First-principles data

compound; symmetry; case; method; remark; result; experiment
TaSi; Cmmm, #65; at the lattice parameters of ZrSi; GGA-PBE; -; "DOS within ~0.2 eV of EF 0.520 states/eV per atom; ⟨vF⟩ 7.412 10⁵ m/s"; -
NiCo2Mo; Pmm2, #25; -; GGA-PBE; doubtful; maximum spin magnetic moment on a single atom 1.364 μ_B; -
AuSrAs; P6_3/mmc, #194; -1.5% isotropic strain within the (10-10) plane; vdW-DF-C09; -; "elastic strain energy 4.044 meV/atom; mean biaxial stress (tension positive) -1.831 GPa"; -
Mn3Fe3Sn2; P-6m2; -; GGA-PBE; -; "DOS within ~0.2 eV of EF 0.742 states/eV per atom; spin polarisation of the electronic states near the Fermi level 29.86 %; maximum spin magnetic moment on a single atom 1.870 μ_B"; -
Ge2SbAlTe5; P3m1, #156; P3m1 site ordering, fraction of unlike pairs = 10%; PET-MAD-S 1.6 (machine-learned potential); doubtful: it includes the strain energy of another functional's geometry; relative energy taking the P3m1 atomic ordering with 20% unlike-species pairs as zero 16.59 meV/atom; -
α-cristobalite SiO2; -; -; GW (G₀W₀@PBE); -; calculated VBM–CBM gap 8.71 eV; SiO2 (quartz, P3121): band gap 9.0 eV (approximate)
MnMo2Si; Fm-3m, #225; -; GGA-PBEsol; not the ground state; net magnetic moment μ 0.38 μB per atom; -
ReMoS4; P-6m2, #187; pressure: 0.5 GPa; PBE+D3(BJ); -; volume strain εV -0.888 %; -
Nb3Hf3C5; Cm, #8; -3% isotropic strain within the (100) plane; GGA-PBE; -; "cell parameter a 5.680 angstrom; unit-cell parameter b 9.360 angstrom; lattice parameter c 5.425 angstrom; D_calc 10.62 g/cm³; average nearest-neighbor distance ⟨dNN⟩ 2.150 angstrom; minimum first-shell distance around Nb 2.103 angstrom"; -
AlGaIn2N4; Pc, #7; +0.8% isotropic strain within the (001) plane; GGA-PBEsol; -; "cell parameter a 5.764 angstrom; unit-cell parameter b 6.738 angstrom; lattice parameter c 5.700 angstrom; D_calc 6.055 g/cm³; average nearest-neighbor distance ⟨dNN⟩ 1.981 angstrom; minimum first-shell distance around N 1.911 angstrom"; -
PbS; -; 2D form, at the lattice parameters of SnS; GGA-PBE; -; ionization energy 4.24 eV; -
ordered In0.75Ga0.25P; Cm, #8; -0.75% isotropic strain within the (001) plane; GGA-PBE; -; "mh* (harmonic average over directions) 0.154 m₀; elastic strain energy 1.054 meV/atom; mean biaxial stress (tension positive) -0.872 GPa"; -
Sn2CuAu; P-3m1, #164; -; GGA-PBEsol; -; "DOS within ~0.2 eV of EF 0.341 states/eV per atom; ⟨vF⟩ 10.99 10⁵ m/s"; -
cubic perovskite TiCaO3; -; pressure: 1.5 GPa; GGA-PBE; doubtful; mh* (harmonic average over directions) 1.144 m₀; -
GaIn2N3; Imm2, #44; -; PBE+D3(BJ); doubtful: the gap is so narrow that the bands may be crossed or inverted; calculated VBM–CBM gap 0.07 eV; -
Pb7S6Se; C2/m, #12; uniaxial strain ε = +1% along [001]; GGA-PBE; doubtful; effective mass of electrons 0.15 m₀; -
InGa7P5As3; Cm; -; DFT-LDA; doubtful: it includes the strain energy of another functional's geometry; heat of formation -0.32 eV atom⁻¹; -
delafossite CuAlO2; R-3m; -; GGA-PBEsol; -; "D_calc 5.135 g/cm³; average nearest-neighbor distance ⟨dNN⟩ 1.865 angstrom; cell parameter a 2.850 angstrom; lattice parameter c 16.90 angstrom; average Al-site bond length (6 nearest neighbors) 1.908 angstrom"; density 5.104 g/cm³ (rhombohedral, X-ray), a = 2.857, c = 16.939 Å (delafossite)
Co8NbTi3; P-4m2, #115; uniaxial strain ε = +2% along [110]; GGA-PBEsol; -; "cell parameter a 4.677 angstrom; lattice parameter c 6.528 angstrom; D_calc 8.236 g/cm³; average nearest-neighbor distance ⟨dNN⟩ 2.433 angstrom; minimum first-shell distance around Ti 2.681 angstrom; longest Ti–neighbour distance in the first coordination sphere 2.869 angstrom"; -
ordered W0.5Mo0.5S2; -; 2D form, -2% in-plane uniaxial strain perpendicular to the shortest lattice vector; GGA-PBEsol; -; ionization energy 5.82 eV; -
anti-Ruddlesden-Popper Sr4Sb2O; I4/mmm; -; SevenNet-0 (machine-learned potential); -; lowest optical phonon frequency at Γ (imaginary shown as negative) 32.80 cm^-1; -
Ga3P2As; Cc, #9; under biaxial strain of -3% in the (001) plane, other dimensions fixed; HSE06@PBE; -; calculated lowest direct band-gap energy E_dir 2.422 eV; -
SnHfS2Se2; -; 2D form; LDA (VWN); -; calculated VBM–CBM gap 0.00 eV; -
Ca2In2AsSb; P4mm, #99; -; PET-OMAD-S (machine-learned potential); without LO-TO splitting; maximum zone-center phonon frequency (no LO-TO splitting) 217 cm^-1; -
TiZrHfN3; Imm2, #44; -1% isotropic strain within the (001) plane; PET-OMAD-S (machine-learned potential); -; atomic volume 10.7 A^3/atom; -
GaLi2BC2; P-6m2, #187; -; DFT-LDA; doubtful: it includes the strain energy of another functional's geometry; heat of formation 0.37 eV atom⁻¹; -
ordered CdSe0.5S0.5; Pmn2_1, #31; -; Stillinger-Weber (force field); -; atomic volume 26.2 A^3/atom; -
ZrGe3O8; C222, #21; -2% isotropic strain within the (100) plane; HSE06@PBE; -; calculated lowest direct band-gap energy E_dir 4.434 eV; -
rutile TaO2; -; -; PET-MAD-S 1.6 (machine-learned potential); -; atomic volume 11.7 A^3/atom; TaO2 (I41/a): volume 11.31 Å³/atom (diffraction)
TaNbO5; P21/m; +1.2% biaxial strain in the (001) plane; GGA-PBEsol; -; "longest Ta–neighbour distance in the first coordination sphere 2.135 angstrom; lattice strain Δd/d0 of the (001) planes -0.769 %"; -
SnSi5; P3m1, #156; -; PET-OMat-S (machine-learned potential); -; "VRH shear modulus G 47.48 GPa; VRH-averaged elastic modulus E 117.2 GPa; C11 141.9 GPa; C12 40.71 GPa; C13 35.33 GPa; C33 156.3 GPa"; -
SnCuO2; -; 2D form, in-plane εxx = εyy = +0.8%; GGA-PBEsol; without LO-TO splitting; maximum zone-center phonon frequency (no LO-TO splitting) 554 cm^-1; -